First-principles data

B2 FeTi by PBEsol => density 6.969 g/cm³, mean distance to the nearest neighbour 2.523 Å, lattice constant a 2.913 Å, mean distance from the Fe site to its 8 nearest neighbours 2.523 Å [experimental value: density 6.5 g/cm³ (CsCl type), a = 2.978 Å (bcc, 298 K)]
Zr₃TiSe₈ (Pmm2, #25) by r2SCAN => density 4.785 g/cm³, mean distance to the nearest neighbour 2.569 Å, lattice constant a 3.755 Å, lattice constant b 10.57 Å, lattice constant c 8.332 Å, mean distance from the Se site to its first shell of neighbours 2.893 Å
calcium iodide (P6₃mc, #186) by PBE+D3(BJ) => density 4.119 g/cm³, mean distance to the nearest neighbour 3.122 Å, lattice constant a 4.439 Å, lattice constant c 13.88 Å, mean distance from the Ca site to its 6 nearest neighbours 3.122 Å [experimental value: CaI2 (P-3m1): density 3.96 g/cm³ (288 to 298 K)]
B1 sodium chloride by PBE => density 2.103 g/cm³, mean distance to the nearest neighbour 2.847 Å, lattice constant a 5.693 Å, mean distance from the Cl site to its 6 nearest neighbours 2.847 Å [experimental value: density 2.16 g/cm³ (face-centred cubic), a = 5.63 Å (X-ray diffraction)]
Hg₄S₃Se (Pm, #6) by PBEsol => density 7.692 g/cm³, mean distance to the nearest neighbour 2.561 Å, lattice constant a 6.877 Å, lattice constant b 4.206 Å, lattice constant c 7.295 Å, β of the conventional cell 90.04 °
ScBi₂AlO₆ (P6̄m2, #187) by PBE => density 6.906 g/cm³, mean distance to the nearest neighbour 2.064 Å, lattice constant a 3.610 Å, lattice constant c 12.48 Å, mean distance from the Bi site to its 6 nearest neighbours 2.390 Å
NiAs-type CuSn (P63/mmc) by PBEsol => density 8.272 g/cm³, mean distance to the nearest neighbour 2.586 Å, lattice constant a 4.122 Å, lattice constant c 4.972 Å, mean distance from the Cu site to its 8 nearest neighbours 2.635 Å [experimental value: a = 4.198, c = 5.096 Å (NiAs type)]
HfWO₅ (Pm, #6) by PBE => density 7.475 g/cm³, mean distance to the nearest neighbour 1.902 Å, lattice constant a 3.920 Å, lattice constant b 3.820 Å, lattice constant c 6.644 Å, β of the conventional cell 99.06 °
Li2VSe2 (P-4m2), spins alternating (001) planes by PBEsol => density 3.601 g/cm³, mean distance to the nearest neighbour 2.525 Å
In2GaAlS6 (R3), R3 order with 50% unlike pairs by PBEsol => density 4.375 g/cm³, mean distance to the nearest neighbour 2.447 Å, lattice constant a 6.324 Å, lattice constant c 34.11 Å
B2NAs (P3m1) by PBEsol => density 4.770 g/cm³, mean distance to the nearest neighbour 1.719 Å, lattice constant a 2.982 Å, lattice constant c 4.999 Å, mean distance from the As site to its 4 nearest neighbours 1.964 Å
TaNbC2 (P4/mmm) by PBEsol => density 11.28 g/cm³, mean distance to the nearest neighbour 2.219 Å, lattice constant a 3.143 Å, lattice constant c 4.438 Å, mean distance from the Nb site to its 6 nearest neighbours 2.221 Å
Mg2CdZnSe4 (C2/m) by PBEsol => density 5.524 g/cm³, mean distance to the nearest neighbour 2.696 Å, lattice constant a 12.78 Å, lattice constant b 3.865 Å, lattice constant c 6.709 Å, β of the conventional cell 100.3 °
Ba₂Zr₂N₃F₃ (P4mm, #99) by PBE => density 5.257 g/cm³, mean distance to the nearest neighbour 2.258 Å, lattice constant a 4.310 Å, lattice constant c 9.455 Å, mean distance from the Zr site to its first shell of neighbours 2.141 Å
Zn₄SeO₇ (F4̄3m, #216) by LDA => density 5.199 g/cm³, mean distance to the nearest neighbour 1.847 Å, lattice constant a 8.331 Å, mean distance from the Se site to its 6 nearest neighbours 1.855 Å
Ti5C2N3 (R-3m) by PBE => density 5.161 g/cm³, mean distance to the nearest neighbour 2.133 Å, lattice constant a 3.029 Å, lattice constant c 37.10 Å, mean distance from the Ti site to its 6 nearest neighbours 2.142 Å
Pt₂BeGe (Fm3̄m, #225) by PBEsol => density 14.56 g/cm³, mean distance to the nearest neighbour 2.595 Å, lattice constant a 5.993 Å, mean distance from the Ge site to its 8 nearest neighbours 2.595 Å
Ga₂SbAs (C2/m, #12) by PBEsol => density 5.402 g/cm³, mean distance to the nearest neighbour 2.503 Å, lattice constant a 13.94 Å, lattice constant b 4.171 Å, lattice constant c 7.218 Å, β of the conventional cell 100.0 °
PtBi2 (P31m) by PBE => density 12.49 g/cm³, mean distance to the nearest neighbour 2.817 Å, lattice constant a 6.688 Å, lattice constant c 6.312 Å, shortest distance from Pt to another atom 2.771 Å [experimental value: a = 6.571, c = 6.171 Å (trigonal layered, noncentrosymmetric P31m, single crystal, single-crystal X-ray diffraction); PtBi2 (pyrite, Pa-3): density 13.526 g/cm³ (298 K)]
GeF2 (P42/mnm) by rev-vdW-DF2 => density 3.865 g/cm³, mean distance to the nearest neighbour 2.217 Å, lattice constant a 5.170 Å, lattice constant c 3.556 Å, shortest distance from Ge to another atom 2.217 Å [experimental value: GeF2 (orthorhombic, P212121): density 3.64 g/cm³ (298 K)]
Ba₂AsTaO₆ (Pmm2, #25) by PBEsol => density 7.392 g/cm³, mean distance to the nearest neighbour 2.108 Å, lattice constant a 4.073 Å, lattice constant b 8.349 Å, lattice constant c 4.139 Å, mean distance from the As site to its 5 nearest neighbours 2.064 Å
BiSbTe₃ (R3m, #160) by PBE+D3(BJ) => density 7.287 g/cm³, mean distance to the nearest neighbour 3.063 Å, lattice constant a 4.330 Å, lattice constant c 30.04 Å, mean distance from the Te site to its first shell of neighbours 3.118 Å
Ru2P (Fm-3m) by PBE => density 9.060 g/cm³, mean distance to the nearest neighbour 2.403 Å, lattice constant a 5.550 Å, mean distance from the Ru site to its 4 nearest neighbours 2.403 Å [experimental value: Ru2P (Pnma): density 9.855 g/cm³ (x-ray)]
In₃GaP₄ (P4̄3m, #215), -3% strain applied along the [110] axis by PBE => density 4.545 g/cm³, mean distance to the nearest neighbour 2.460 Å, shortest distance from P to its first shell of neighbours 2.398 Å, longest distance from P to its first shell of neighbours 2.566 Å, mean transverse strain 0.762 %
Sc₃B₅Sb₈ (P3m1, #156) by PBE+D3(BJ) => density 6.116 g/cm³, mean distance to the nearest neighbour 2.389 Å, lattice constant a 3.622 Å, lattice constant c 27.79 Å, mean distance from the Sc site to its first shell of neighbours 2.846 Å
FeCo₂Mn (P4mm, #99) by PBE (remark: doubtful) => density 8.666 g/cm³, mean distance to the nearest neighbour 2.473 Å, lattice constant a 2.482 Å, lattice constant c 7.110 Å, mean distance from the Mn site to its 12 nearest neighbours 2.496 Å
PdPtSbPb (P3m1, #156) by PBEsol => density 12.49 g/cm³, mean distance to the nearest neighbour 2.737 Å, lattice constant a 4.179 Å, lattice constant c 5.543 Å, mean distance from the Pb site to its 6 nearest neighbours 2.798 Å
MgCuPCl (I4̄m2, #119) by PBE => density 3.396 g/cm³, mean distance to the nearest neighbour 2.498 Å, lattice constant a 4.942 Å, lattice constant c 12.36 Å, mean distance from the P site to its 2 nearest neighbours 2.495 Å
tetraindium tritelluride (R3̄m, #166) by PBE+D3(BJ) => density 6.671 g/cm³, mean distance to the nearest neighbour 3.067 Å, lattice constant a 4.329 Å, lattice constant c 38.75 Å, mean distance from the In site to its first shell of neighbours 3.099 Å
ZrTi₃N₄ (Pm3̄m, #221), +2% strain applied along the [001] axis by PBEsol => density 5.935 g/cm³, mean distance to the nearest neighbour 2.150 Å, shortest distance from Ti to its first shell of neighbours 2.150 Å, longest distance from Ti to its first shell of neighbours 2.201 Å, mean transverse strain -0.391 %
Ca3LaPb8 (P-4m2) by r2SCAN => density 7.875 g/cm³, mean distance to the nearest neighbour 3.158 Å, lattice constant a 4.477 Å, lattice constant c 20.17 Å, mean distance from the Pb site to its 3 nearest neighbours 3.013 Å
tin dioxide (P6₂22, #180) by PBEsol => density 3.691 g/cm³, mean distance to the nearest neighbour 1.934 Å, lattice constant a 5.973 Å, lattice constant c 6.583 Å, mean distance from the Sn site to its 4 nearest neighbours 1.934 Å [experimental value: SnO2 (cassiterite, P42/mnm): density 6.9 g/cm³ (average for mineral)]